Computed values

Li<sub>2</sub>PbGeS<sub>4</sub> (space group I-42m), on the r2SCAN structure; G0W0@r²SCAN; calculated lowest direct bandgap 3.58 eV
Li2CdGeS4 (space group Pmn21), on the r2SCAN structure; HSE; calculated lowest direct bandgap 3.46 eV; vs experiment: optical gap = 3.1 eV (at an unstated temperature, by diffuse reflectance)
alpha-cadmium sulfate; PBE0; calculated lowest direct bandgap 6.22 eV
Zn<sub>2</sub>Mo<sub>3</sub>O<sub>8</sub> (space group P6<sub>3</sub>mc); vdW-DF3-opt2; calculated lowest direct bandgap 1.68 eV; vs experiment: smallest direct gap = 1.9 eV (single crystal, photoelectrochemical photocurrent spectrum)